Computed values

BaCuO2 (Cmcm) / HSE06 / volume: 16.3 Å³ per atom
Nowotny–Juza lithium zinc phosphide / r²SCAN / volume: 15.2 Å³ per atom [experiment: volume 16.08 Å³/atom (diffraction)]
pyrite iridium oxide / PBE / volume: 9.9 Å³ per atom [experiment: IrO2 (P42/mnm): volume 10.68 Å³/atom (diffraction)]
monoclinic SrCaSi2N4 (Pc) / r²SCAN / volume: 12.6 Å³ per atom
hexagonal ScIr3 (P63/mmc) / PBE / volume: 15.4 Å³ per atom
tetragonal CaB2C2 (I4/mcm) / HSE06 / volume: 10.6 Å³ per atom
α-cesium antimony chloride (P-3m1) / r²SCAN+rVV10 / volume: 32.1 Å³ per atom [experiment: Cs3Sb2Cl9 (P321): volume 33.68 Å³/atom (diffraction)]
monoclinic As2SeS (Pc) / r²SCAN+rVV10 / volume: 26.2 Å³ per atom
Pa2TiO6 (C2/c) / r²SCAN / volume: 12.6 Å³ per atom
orthorhombic MnO (manganese(II) oxide) (Cmc21) / r²SCAN+U / volume: 13.2 Å³ per atom [experiment: MnO (Fm-3m): volume 10.97 Å³/atom (diffraction)]
pyrite-type osmium ditelluride / r²SCAN / volume: 22.3 Å³ per atom [experiment: volume 21.81 Å³/atom (diffraction)]
orthorhombic Ta5VS4 (Aem2) / r²SCAN+rVV10 / volume: 17.9 Å³ per atom
rhombohedral Gd2Rh3Ir (R-3m) / r²SCAN / volume: 17.8 Å³ per atom
triclinic Cu2Mn5O12 (P-1) / r²SCAN+U / volume: 11.2 Å³ per atom
monoclinic LiCoFeO3 (C2/m) / r²SCAN+U / volume: 9.2 Å³ per atom
Ca2Mn3O8 (C2/m) / r²SCAN+rVV10 / volume: 11.3 Å³ per atom [experiment: volume 11.53 Å³/atom (diffraction)]
CrF3·H2O (Cmcm) / PBE / volume: 11.2 Å³ per atom
orthorhombic BaTa2O6 (barium metatantalate) (Cmcm) / r²SCAN / volume: 14.7 Å³ per atom
orthorhombic ThRhPtGaSi (Cmme), spin polarisation off / r²SCAN / volume: 18.2 Å³ per atom
trigonal K2LiScF6 (P-3m1) / r²SCAN0 / volume: 14.7 Å³ per atom
kermesite (antimony oxysulfide) (P-1) / r²SCAN+D4 / volume: 22.4 Å³ per atom [experiment: volume 21.36 Å³/atom (diffraction)]
trigonal Sc5PtP (P3m1) / r²SCAN / volume: 23.1 Å³ per atom
HfRh3 (Pm-3m) / r²SCAN / volume: 15.0 Å³ per atom [experiment: volume 14.96 Å³/atom (diffraction)]
PbHfO3 (Pnma) / PBE / volume: 14.2 Å³ per atom [experiment: PbHfO3 (Pbam): volume 14.10 Å³/atom (100 K, diffraction)]